Computed values

We ran r²SCAN on ordered Ge0.25Si0.75O2 (P3_221) and found that its highest zone-centre vibrational wavenumber excluding the longitudinal-optical (LO) shift is 1170 cm⁻¹, its Raman shift of the strongest line from 120 to 400 cm⁻¹ is 226 cm⁻¹, its absolute Raman efficiency of the dominant line in the 120–400 cm⁻¹ window is 30.0 10⁻⁹ per cm and steradian, its area of the dominant Raman band in the 120–400 cm⁻¹ window normalised to the whole-spectrum area is 22 % and its total Raman scattering efficiency in the 120–400 cm⁻¹ range (excluding LO modes) is 51.8 10⁻⁹ per cm and steradian.
When melilite-type CuBa2Ge2O7 is calculated with r2SCAN+U, the highest zone-centre vibrational wavenumber excluding the longitudinal-optical (LO) shift is 827 cm⁻¹, the ratio of strongest-line to total infrared intensity (I_max/I_tot) is 23 %, the IR intensity of the strongest mode is 1538 km/mol per formula unit and the volume-normalised total infrared band strength is 34.62 km/mol per Å³. In experiments on it, the highest zone-centre phonon is 838 cm⁻¹ (single crystal, 300 K, polarized infrared reflectivity).
We ran rev-vdW-DF2 on anti-PbCl2-type Rb2S and found that its highest zone-centre vibrational wavenumber excluding the longitudinal-optical (LO) shift is 192 cm⁻¹.
When MnLaN2 (Pmmn) is calculated with r²SCAN, the highest zone-centre vibrational wavenumber excluding the longitudinal-optical (LO) shift is 627 cm⁻¹, the ratio of strongest-line to total infrared intensity (I_max/I_tot) is 31 %, the IR intensity of the strongest mode is 2289 km/mol per formula unit, the volume-normalised total infrared band strength is 139.08 km/mol per Å³ and the frequency of the most intense IR-active mode is 516 cm⁻¹.
We ran r2SCAN+U on NiLaB3O7 (Cmme) and found that its highest zone-centre vibrational wavenumber excluding the longitudinal-optical (LO) shift is 1169 cm⁻¹, its ratio of strongest-line to total infrared intensity (I_max/I_tot) is 30 %, its IR intensity of the strongest mode is 3281 km/mol per formula unit, its volume-normalised total infrared band strength is 100.56 km/mol per Å³ and its frequency of the most intense IR-active mode is 1169 cm⁻¹.
We ran r²SCAN on Li2Si2O5 (Ccc2) and found that its highest zone-centre vibrational wavenumber excluding the longitudinal-optical (LO) shift is 1175 cm⁻¹, its Raman shift of the strongest line from 700 to 1400 cm⁻¹ is 1108 cm⁻¹, its absolute Raman efficiency of the dominant line in the 700–1400 cm⁻¹ window is 9.1 10⁻⁹ per cm and steradian, its area of the dominant Raman band in the 700–1400 cm⁻¹ window normalised to the whole-spectrum area is 19 % and its total Raman scattering efficiency in the 700–1400 cm⁻¹ range (excluding LO modes) is 12.7 10⁻⁹ per cm and steradian.
When Ba2Cu3O5 (Cmmm) is calculated with r2SCAN+U, the highest zone-centre vibrational wavenumber excluding the longitudinal-optical (LO) shift is 576 cm⁻¹, the ratio of strongest-line to total infrared intensity (I_max/I_tot) is 25 %, the IR intensity of the strongest mode is 1542 km/mol per formula unit and the volume-normalised total infrared band strength is 40.37 km/mol per Å³.
When Lu4Ba3O9 (R3) is calculated with r²SCAN, the highest zone-centre vibrational wavenumber excluding the longitudinal-optical (LO) shift is 685 cm⁻¹, the absolute Raman efficiency of the dominant line in the 120–400 cm⁻¹ window is 28.3 10⁻⁹ per cm and steradian, the area of the dominant Raman band in the 120–400 cm⁻¹ window normalised to the whole-spectrum area is 12 % and the total Raman scattering efficiency in the 120–400 cm⁻¹ range (excluding LO modes) is 180.2 10⁻⁹ per cm and steradian.
We ran r2SCAN+U on CrTbGeO5 (Pbam) and found that its highest zone-centre vibrational wavenumber excluding the longitudinal-optical (LO) shift is 864 cm⁻¹, its ratio of strongest-line to total infrared intensity (I_max/I_tot) is 15 %, its IR intensity of the strongest mode is 878 km/mol per formula unit and its volume-normalised total infrared band strength is 66.28 km/mol per Å³.
When CdH4P2O4 (C2/c) is calculated with r2SCAN+rVV10, the highest zone-centre vibrational wavenumber excluding the longitudinal-optical (LO) shift is 2442 cm⁻¹, the Raman shift of the strongest line from 120 to 400 cm⁻¹ is 207 cm⁻¹, the absolute Raman efficiency of the dominant line in the 120–400 cm⁻¹ window is 32.6 10⁻⁹ per cm and steradian, the area of the dominant Raman band in the 120–400 cm⁻¹ window normalised to the whole-spectrum area is 5 % and the total Raman scattering efficiency in the 120–400 cm⁻¹ range (excluding LO modes) is 74.5 10⁻⁹ per cm and steradian.
When Cd2P2O7 (P-1) is calculated with r2SCAN+rVV10, the highest zone-centre vibrational wavenumber excluding the longitudinal-optical (LO) shift is 1145 cm⁻¹, the absolute Raman efficiency of the dominant line in the 120–400 cm⁻¹ window is 17.8 10⁻⁹ per cm and steradian, the area of the dominant Raman band in the 120–400 cm⁻¹ window normalised to the whole-spectrum area is 8 % and the total Raman scattering efficiency in the 120–400 cm⁻¹ range (excluding LO modes) is 72.7 10⁻⁹ per cm and steradian.
When Mg2Ga (P-62c) is calculated with r²SCAN, the highest zone-centre vibrational wavenumber excluding the longitudinal-optical (LO) shift is 274 cm⁻¹.
We ran r2SCAN+rVV10 on Zn2GeSe4 (I-4) and found that its highest zone-centre vibrational wavenumber excluding the longitudinal-optical (LO) shift is 289 cm⁻¹, its Raman shift of the strongest line from 120 to 400 cm⁻¹ is 208 cm⁻¹, its absolute Raman efficiency of the dominant line in the 120–400 cm⁻¹ window is 4655.7 10⁻⁹ per cm and steradian, its area of the dominant Raman band in the 120–400 cm⁻¹ window normalised to the whole-spectrum area is 39 % and its total Raman scattering efficiency in the 120–400 cm⁻¹ range (excluding LO modes) is 9075.2 10⁻⁹ per cm and steradian.
We ran r2SCAN+rVV10 on LaCO (C2/m) and found that its highest zone-centre vibrational wavenumber excluding the longitudinal-optical (LO) shift is 1919 cm⁻¹, its absolute Raman efficiency of the dominant line in the 120–400 cm⁻¹ window is 198.3 10⁻⁹ per cm and steradian, its area of the dominant Raman band in the 120–400 cm⁻¹ window normalised to the whole-spectrum area is 13 % and its total Raman scattering efficiency in the 120–400 cm⁻¹ range (excluding LO modes) is 904.3 10⁻⁹ per cm and steradian.
When InCuBaF7 (C2/c) is calculated with r²SCAN, the highest zone-centre vibrational wavenumber excluding the longitudinal-optical (LO) shift is 519 cm⁻¹, the ratio of strongest-line to total infrared intensity (I_max/I_tot) is 10 %, the IR intensity of the strongest mode is 212 km/mol per formula unit and the volume-normalised total infrared band strength is 14.48 km/mol per Å³.
When K2Dy(CO3)(PO4) (P21/m) is calculated with r²SCAN, the highest zone-centre vibrational wavenumber excluding the longitudinal-optical (LO) shift is 1628 cm⁻¹, the absolute Raman efficiency of the dominant line in the 700–1400 cm⁻¹ window is 16.6 10⁻⁹ per cm and steradian, the area of the dominant Raman band in the 700–1400 cm⁻¹ window normalised to the whole-spectrum area is 11 % and the total Raman scattering efficiency in the 700–1400 cm⁻¹ range (excluding LO modes) is 49.7 10⁻⁹ per cm and steradian.
We ran r2SCAN+D4 on GeH4 (P212121) and found that its highest zone-centre vibrational wavenumber excluding the longitudinal-optical (LO) shift is 2190 cm⁻¹.
We ran r²SCAN on Si2CN4 (Aea2) and found that its highest zone-centre vibrational wavenumber excluding the longitudinal-optical (LO) shift is 2334 cm⁻¹, its Raman shift of the strongest line from 700 to 1400 cm⁻¹ is 893 cm⁻¹, its absolute Raman efficiency of the dominant line in the 700–1400 cm⁻¹ window is 1.39 10⁻⁹ per cm and steradian, its area of the dominant Raman band in the 700–1400 cm⁻¹ window normalised to the whole-spectrum area is 0.00 % and its total Raman scattering efficiency in the 700–1400 cm⁻¹ range (excluding LO modes) is 4.8 10⁻⁹ per cm and steradian.
We ran r²SCAN on LaCF (C2/m) and found that its highest zone-centre vibrational wavenumber excluding the longitudinal-optical (LO) shift is 1478 cm⁻¹.
We ran r²SCAN on Li2MnCrO4 (C2/c) and found that its highest zone-centre vibrational wavenumber excluding the longitudinal-optical (LO) shift is 613 cm⁻¹, its ratio of strongest-line to total infrared intensity (I_max/I_tot) is 15 %, its IR intensity of the strongest mode is 829 km/mol per formula unit, its volume-normalised total infrared band strength is 80.45 km/mol per Å³ and its frequency of the most intense IR-active mode is 455 cm⁻¹.
When DyRbO2 (R-3m) is calculated with r²SCAN, the highest zone-centre vibrational wavenumber excluding the longitudinal-optical (LO) shift is 482 cm⁻¹, the Raman shift of the strongest line from 120 to 400 cm⁻¹ is 363 cm⁻¹, the absolute Raman efficiency of the dominant line in the 120–400 cm⁻¹ window is 58.8 10⁻⁹ per cm and steradian, the area of the dominant Raman band in the 120–400 cm⁻¹ window normalised to the whole-spectrum area is 96 % and the total Raman scattering efficiency in the 120–400 cm⁻¹ range (excluding LO modes) is 58.8 10⁻⁹ per cm and steradian.
When In3PdBa (I4mm) is calculated with r2SCAN+rVV10, the highest zone-centre vibrational wavenumber excluding the longitudinal-optical (LO) shift is 161 cm⁻¹, the min. optical phonon freq. is 55 cm⁻¹ and the frequency of Ba vibrating in phase with its periodic images is 82.6 cm⁻¹.
When TaCrO4 (I4_1md) is calculated with r2SCAN+U, the highest zone-centre vibrational wavenumber excluding the longitudinal-optical (LO) shift is 858 cm⁻¹, the ratio of strongest-line to total infrared intensity (I_max/I_tot) is 20 %, the IR intensity of the strongest mode is 1558 km/mol per formula unit and the volume-normalised total infrared band strength is 119.81 km/mol per Å³.
When Ga7Au4Sc3 (C2/m) is calculated with r²SCAN, the highest zone-centre vibrational wavenumber excluding the longitudinal-optical (LO) shift is 234 cm⁻¹, the min. optical phonon freq. is 40 cm⁻¹ and the frequency of Sc vibrating in phase with its periodic images is 153.4 cm⁻¹.